DFT results

At the r²SCAN level, orthorhombic HgZn3Te4(120) surface (Pmn2_1) shows a surface energy per unit area of 0.21 J/m2.

At the r²SCAN level, hexagonal ZrMoP(10-11) surface (P-62m) shows a surface energy per unit area of 2.52 J/m2.

At the r2SCAN, with faces that a learned potential relaxed and DFT didn't level, tetragonal LaTa2Ge2 (I4/mmm) shows a formation energy of a 5 nm nanoparticle from MLIP-relaxed slabs (no DFT relaxation) of -0.269 eV per atom.

According to r2SCAN+U, CaNi8Co3(PO4)8 (P1) has a bulk modulus B of 103 GPa.

According to r²SCAN, tetragonal Ir4Zn3Si (I4/mmm) has a magnetization M of 0.00 μB/atom.

At the r²SCAN level, hexagonal UIrAl(11-21) surface (P-62m) shows an E_ads(O) from r2SCAN of -2.822 eV, a *OOH adsorption energy ΔE from r2SCAN of 1.99 eV and a r2SCAN adsorption energy of O relative to that of OOH of -4.81 eV.

At the r²SCAN level, monoclinic Pa3Pd7P4 (C2/m) shows a ΔHf of -0.89 eV per atom.

At the r²SCAN level, monoclinic indium digermanate shows an atomic volume of 13.0 Å3/atom. As measured, it has a volume of 12.54 Å³/atom (diffraction).

At the PET-MAD, anharmonic (SCPH), at 300 K, on a structure that the potential relaxed and DFT didn't level, tetragonal Ag2CdSiO4 (I-4) (temperature: 300) shows an equilibrium volume at 300 K (SCPH, MLIP) of 13.50 Å3/atom.

According to r²SCAN, hexagonal tungsten silicide (P6_222) has a ΔHf of -0.24 eV per atom. Experiment gives WSi2 (I4/mmm) a formation enthalpy of -91.8 kJ/mol.

At the r²SCAN level, H_i in orthorhombic Zr4AlN2 (Cmcm) shows a single-atom hydrogen binding energy in the host of 0.66 eV, an excess volume of the cell with one added H atom over the pristine cell of 1.5 Å^3 and a difference in total cell magnetic moment (with minus without one interstitial H atom) of 0.00 μB.

According to r2SCANh, Ag4In4(TeO4)(SeO4)7 (Cm) has an atomic volume of 14.7 Å3/atom.

At the the study of doping limits (r2SCAN+rVV10, against HSE06's band edges) level, tetragonal Mg3HgS4 (I-42m) shows a p-type doping limit above the VBM of 0.57 eV and an n-type dopability limit below the conduction-band minimum (CBM) of 0.20 eV.

According to HSE06 with spin-orbit coupling, monoclinic Ag2HgGeTeS3 (Cm) has a minimum direct gap minus fundamental gap from HSE06 with spin-orbit coupling of 0.06 eV and a HSE06 band gap reduction due to spin-orbit coupling of 0.00 eV.

According to r²SCAN, monoclinic Sc3MoN4 (P2/c) has a crystal density of 5.46 g/cm3, a formation energy ΔEcp relative to the most competing phases of -7 meV atom⁻¹ and a cohesive energy per atom of 6.39 eV per atom.

At the r²SCAN level, hexagonal MnAl5 (P-62m) shows a ΔHf of -0.09 eV per atom.

At the r²SCAN level, monoclinic Mg2NbN3 (C2/m) shows a magnetization M of 0.00 μB/atom.

According to r2SCAN+U, La8Cu7NbO24 (Pm-3m) has an atomic volume of 11.7 Å3/atom.

According to r2SCAN+rVV10, RbBiCl4 (P2/c) has a bulk modulus B of 17 GPa.

According to r²SCAN, triclinic Sr3Ca3Ru4O14 (P1) has an atomic volume of 12.6 Å3/atom.

According to r²SCAN, thallium indium sulfide-III(0001) surface has an ionization potential (IP) of 4.52 eV.

At the RPBE level, cubic copper(I) arsenide(111) surface (Pm-3m) (remark: on (111), next to Cu) shows a RPBE activation energy for CH4 dissociation from the gas phase of 1.85 eV, a transition-state energy ETS for dissociative adsorption of CH4 with the RPBE functional of 1.85 eV and an E_ads(dissociated CH4, adjacent fragments, RPBE) of 1.20 eV.

According to r²SCAN, monoclinic Ba3IrIn (P2_1/c) has an atomic volume of 39.4 Å3/atom.

According to r²SCAN, Cu_i in rhombohedral silver tantalate (R-3c) (remark: may include the filling of a band) has a single-atom copper binding energy in the host of -2.80 eV.

According to r²SCAN, tetragonal Ag2BeSiTe4 (I-4) has an electronic part of the relative permittivity at the r²SCAN level of 9.01.

At the r²SCAN level, anticotunnite dimagnesium silicide(100) surface shows a *OH adsorption energy ΔE from r2SCAN of -1.64 eV, an E_ads(Cl) from r2SCAN of -2.18 eV and a r2SCAN adsorption energy of Cl relative to that of OH of -0.543 eV.

According to r²SCAN, orthorhombic ditantalum silicide(111) surface (Fddd) has a surface energy per unit area of 2.88 J/m2.

According to r²SCAN, trigonal Ni2Ga2Si (P-3m1) has a bulk modulus B of 159 GPa.

According to DD-RSH-CAM with spin-orbit coupling, orthorhombic BaAg2Te2 (Pnma) has a calculated electronic band gap of 1.56 eV.

According to r²SCAN, H_i in monoclinic Y2Zr2N3 (C2/m) has a single-atom hydrogen binding energy in the host of 0.92 eV, an excess volume of the cell with one added H atom over the pristine cell of 0.5 Å^3 and a difference in total cell magnetic moment (with minus without one interstitial H atom) of 0.00 μB.

According to r2SCAN+rVV10, hexagonal Co2SbTe(10-11) surface (P-6m2) has a surface energy per unit area of 1.03 J/m2.

According to r²SCAN, tetragonal CaAu12 (I4/mmm) has a calculated electronic band gap of 0.00 eV.